At the r²SCAN+D3(BJ)-ATM level, InGaSe3 (space group Cc) shows a hole conductivity effective mass (directional harmonic mean) of 0.375 m0. At the HSE level, Sc6MnBi2 (space group P-62m) shows a density of states within about 0.4 eV of the Fermi energy of 0.460 states/eV per atom. At the TM level, the Bi3Sr4Ba2O2 (101) surface (space group I4/mmm, No. 139) (9.9 Å slab) shows a density of states within about 0.2 eV of the Fermi energy of 0.703 states/eV per atom. According to r²SCAN, PtNiSc2Se7 (space group Imma, No. 74) has an alloy formation enthalpy from the Fd-3m parent compounds Sc2Ni2Se7 and Sc2Pt2Se7 of 5.524 meV/atom. According to HSE, IrZr3 (space group Pm-3n, No. 223) has a density of states within about 0.4 eV of the Fermi energy of 0.963 states/eV per atom. At the HSE level, an antimony atom occupying a bismuth lattice site in Bi2HgRb2Cs2 (space group R-3m, No. 166) (dopant: Sb, 12.5%) shows a lattice parameter a of 6.479 Å, a c of 32.21 Å, an average distance from the dopant site to its nearest neighbor of 2.674 Å and a ΔV_atom/V_atom of -0.599 %. At the HSE level, the (001) surface of CrGe2 (space group Pnma) (8.2 Å film) shows a density of states within about 0.2 eV of the Fermi energy of 0.320 states/eV per atom, a spin polarization ratio near the Fermi energy of 10.75 % and a maximum atom-resolved spin moment of 3.533 μB. At the DFT-LDA level, an antimony atom occupying a germanium lattice site (site 1 of 5) in Sn5Ge5Si2 (space group P3m1, No. 156) (site fraction 1/15) (remark: doubtful: it includes the strain energy of another functional's geometry) shows a substitutional energy of 0.53 eV. According to GGA-PBEsol, an antimony atom occupying a tellurium lattice site (site 7 of 8) in ordered HgS0.1Se0.1Te0.8 (space group P1, No. 1) (site fraction 1/16) (remark: doubtful: the moment doesn't fit the electron count, so bands are partly filled on this k-mesh) has a net spin magnetisation per cell of 0.542 μB and a maximum atom-resolved spin moment of 0.071 μB. At the HISS level, AgLi2KI4 (space group Aem2, No. 39) shows a volume per atom of 38.9 Å^3/atom. At the r²SCAN level, a slab model of the (110) surface of RhTiAs (around 8 Å in thickness, indices relative to the ordered structure's axes, outermost As exchanged for P) shows an electron affinity χ of 3.85 eV. At the HSE level, Ba substituting for Rb in Rb2CdSnCl6 (space group R-3) (1 in 8) (remark: doubtful) shows a substitutional energy of -0.53 eV. At the DFT-LDA level, the CuSrGe (110) surface (space group I4_1md, No. 109) (12.1 Å slab) shows a work function φ of 3.60 eV. According to rev-vdW-DF2, the Rh2Mg (10-10) surface (space group P6_3/mmc, No. 194) (8.8 Å slab) has a density of states within about 0.2 eV of the Fermi energy of 0.907 states/eV per atom. According to r²SCAN, H4MnAs3NS6 (space group R3, No. 146) has a calculated largest gap near E_F of 1.929 eV and a calculated highest occupied to lowest unoccupied eigenvalue gap of 1.929 eV. Experimentally, H4MnAs3NS6 (R3) has a band gap of 2.08 eV (optical absorption edge). According to GAM, the CoSrAsO6 (11-20) surface (space group P312, No. 149) (7.3 Å slab) (remark: doubtful: it includes the strain energy of another functional's geometry) has a surface energy per unit area of 0.58 J m-2.